First-principles data

formula	space group	case	functional	remark	result	measured
La2LuNbO7	Ama2, no. 40	-	MACE-MPA-0 (machine-learned potential)	without LO-TO splitting	highest zone-center phonon frequency 827 cm-1	-
PdSi2	I4/mcm, no. 140	-	SevenNet-0 (machine-learned potential)	-	lowest optical phonon at the zone centre (negative if imaginary) -144.1 cm⁻¹	-
Pd3NiGe2Si2	Pm, no. 6	+2% biaxial strain in the (001) plane	TPSS	-	volume 15.0 Å³/atom	-
TiTaRu2	P4/mmm, no. 123	-	DFT-PBEsol	-	elastic constant C13 227.7 GPa; elastic constant C33 316.0 GPa; elastic constant C44 94.39 GPa; Poisson's ratio (Hill average) 0.358; longitudinal speed of sound in a polycrystal 5.433 km/s; transverse speed of sound in a polycrystal 2.554 km/s	-
TiNbC2	R-3m, no. 166	-	DFT-PBEsol	-	volume 10.5 Å³/atom	-
alpha-silicon nitride	-	-	HSE06@PBE	-	calculated band gap 6.13 eV	optical gap = 5.6 eV (powder, diffuse reflectance edge)
CdO	-	sheet	PW91	-	mean in-plane Young's modulus of the sheet 92.55 N/m	-
orthorhombic magnesium silicon nitride	-	+2% biaxial strain in the (010) plane, other dimensions held	RPBE	-	mean electron effective mass 0.34 m_e	-
ordered Cd0.2Zn0.8O	Cm, no. 8	-1.6% biaxial strain in the (001) plane	DFT-PBEsol	-	lattice constant a 10.75 Å; lattice constant b 3.224 Å; lattice constant c 8.121 Å; density 6.044 g/cm³; mean distance to the nearest neighbour 1.985 Å; shortest distance from Zn to its first shell of neighbours 1.948 Å	-
B3 zinc oxide	-	-	optB88-vdW+U	-	volume 11.1 Å³/atom	ZnO (P63mc): volume = 11.90 Å³/atom (293 K, diffraction)
CeC	Fm-3m	on the lattice of CeN	SevenNet-l3i5 (machine-learned potential)	without LO-TO splitting	highest zone-center phonon frequency 295 cm-1	-
Rb2PtH6	Fm-3m, no. 225	-	vdW-DF	-	bulk modulus 14 GPa	-
NaScSn2O6	I-42m, no. 121	-	DFT-PBE	-	formation energy -1.94 eV/atom	-
Zr2CN	C2/m, no. 12	-2.4% uniaxial strain along [010]	DFT (LDA)	-	longest distance from C to its first shell of neighbours 2.335 Å; mean transverse strain 0.557 %	-
La2CoO4	I4/mmm, no. 139	-	DFT-PBEsol	-	volume 12.8 Å³/atom	La2CoO4 (Cmce): volume = 13.50 Å³/atom (diffraction)
Ca3GeS	Pnma, no. 62	-	DFT-r2SCAN	-	volume 27.7 Å³/atom	-